Calculated properties

formula, symmetry, method, result, measured
thorium monosulphide (ThS), "Fm-3m, no. 225", optB88-vdW, a-axis lattice constant 5.731 Å, a = 5.69 Å (B1)
TaPt3, P21/m, PBE+D3, a-axis lattice constant 4.881 Å; cell length b 5.548 Å; lattice parameter c 9.295 Å; interaxial angle β 100.64 °, -
RbTbSe2, "R-3m, no. 166", optB86b-vdW, a-axis lattice constant 4.208 Å; lattice parameter c 23.715 Å, "a = 4.22, c = 23.631 Å (153 K, diffraction)"
honeycomb sodium iridate, -, vdW-DF2, a-axis lattice constant 5.621 Å; cell length b 9.700 Å; lattice parameter c 5.671 Å; interaxial angle β 109.68 °, "a = 5.427, b = 9.395, c = 5.614 Å (monoclinic honeycomb, single crystal, x-ray diffraction, on the paper's own axes)"
CsCl-type ScIr, -, HSE06+D3, a-axis lattice constant 3.157 Å, a = 3.206 Å (diffraction)
ytterbium(III) phosphate (YbPO4), "I41/amd, no. 141", r²SCAN, a-axis lattice constant 6.823 Å; lattice parameter c 5.974 Å, "a = 6.808, c = 5.964 Å (xenotime, single crystal, single-crystal X-ray diffraction)"
SCOC (Sr2CuO2Cl2), "I4/mmm, no. 139", GGA-PBE, a-axis lattice constant 3.982 Å; lattice parameter c 16.212 Å, a = 3.97 Å
Ag2MoI4O14, "C2/c, no. 15", r2SCANh, a-axis lattice constant 12.603 Å; cell length b 5.689 Å; lattice parameter c 17.516 Å; interaxial angle β 99.28 °, -
L21 Cu2NiSn, -, OFR2, a-axis lattice constant 5.971 Å, a = 5.966 Å
hashemite (barium chromate(VI)), -, HSE06, a-axis lattice constant 9.081 Å; cell length b 5.608 Å; lattice parameter c 7.354 Å, "a = 9.117, b = 5.526, c = 7.335 Å (powder X-ray diffraction at ambient conditions, on the paper's own axes)"
scheelite-type potassium metaperiodate, -, HSE06, a-axis lattice constant 5.815 Å; lattice parameter c 12.688 Å, "a = 5.734, c = 12.655 Å (tetragonal)"
phenacite-type lithium orthomolybdate, -, PBE+U, a-axis lattice constant 14.522 Å; lattice parameter c 9.677 Å, "a = 14.33, c = 9.584 Å"
rock-salt NaF, Fm-3m, revPBE, a-axis lattice constant 4.802 Å, a = 4.624 Å (rock salt)
AlB2-type yttrium diboride, "P6/mmm, no. 191", r2SCANh, a-axis lattice constant 3.296 Å; lattice parameter c 3.861 Å, "a = 3.304, c = 3.846 Å (diffraction)"
terbium indate (TbInO3), "P63cm, no. 185", MS2, a-axis lattice constant 6.302 Å; lattice parameter c 12.228 Å, "a = 6.309, c = 12.307 Å (273 K, diffraction)"
tungsten tetrachloride oxide (WOCl4), "I4, no. 79", r²SCAN, a-axis lattice constant 8.777 Å; lattice parameter c 3.931 Å, "a = 8.48, c = 3.995 Å (crystal structure determination)"
ThOSe, P4/nmm, r2SCANh, a-axis lattice constant 4.032 Å; lattice parameter c 7.061 Å, "a = 4.038, c = 7.03 Å (diffraction)"
tetragonal terbium(III) phosphate, -, PBE0, a-axis lattice constant 6.941 Å; lattice parameter c 6.033 Å, "a = 6.932, c = 6.061 Å (xenotime, single crystal, single-crystal X-ray diffraction)"
cubic trizirconium tetranitride, -, RPBE, a-axis lattice constant 6.836 Å, a = 6.74 Å (powder)
δ-diyttrium trisulfide, -, HSE06, a-axis lattice constant 10.175 Å; cell length b 4.031 Å; lattice parameter c 17.566 Å; interaxial angle β 98.72 °, -
monoclinic dibarium titanate, -, rev-vdW-DF2, a-axis lattice constant 6.137 Å; cell length b 7.671 Å; lattice parameter c 11.834 Å; interaxial angle β 117.48 °, -
CoF2, P42/mnm, rVV10, a-axis lattice constant 4.705 Å; lattice parameter c 3.232 Å, "a = 4.696, c = 3.179 Å (293 K, diffraction)"
BaMn2P2, "I4/mmm, no. 139", HSEsol, a-axis lattice constant 4.049 Å; lattice parameter c 12.985 Å, "a = 4.037, c = 13.061 Å"
cubic potassium trifluoromanganate, -, vdW-DF2, a-axis lattice constant 4.274 Å, "a = 4.19 Å (perovskite, cubic or pseudocubic perovskite cell)"
η-TiNi3, -, r²SCAN, a-axis lattice constant 5.066 Å; lattice parameter c 8.251 Å, "a = 5.11, c = 8.33 Å (DO24)"
C40 tantalum disilicide, "P6422, no. 181", r2SCAN+rVV10, a-axis lattice constant 4.770 Å; lattice parameter c 6.548 Å, "a = 4.783, c = 6.565 Å (hexagonal)"
alpha-caesium chloride, -, LAK, a-axis lattice constant 4.133 Å, a = 4.123 Å
Ba, Im-3m, r²SCAN, a-axis lattice constant 5.071 Å, "a = 5.02 Å (bcc, 298 K)"
rock-salt ytterbium(II) sulfide, "Fm-3m, no. 225", GGA-PBEsol, a-axis lattice constant 5.460 Å, a = 5.696 Å (cubic)
orthorhombic SiP, Cmc21, OFR2, a-axis lattice constant 3.511 Å; cell length b 20.487 Å; lattice parameter c 14.005 Å, "a = 3.526, b = 20.563, c = 13.666 Å (293 K, diffraction, on the paper's own axes)"
Zr5Pb3, "P63/mcm, no. 193", revTPSS, a-axis lattice constant 8.571 Å; lattice parameter c 5.817 Å, "a = 8.529, c = 5.864 Å (D8_8)"
K2CuNbS4, "Fddd, no. 70", rVV10, a-axis lattice constant 5.590 Å; cell length b 12.998 Å; lattice parameter c 22.823 Å, "a = 5.585, b = 13.132, c = 23.126 Å (diffraction, on the paper's own axes)"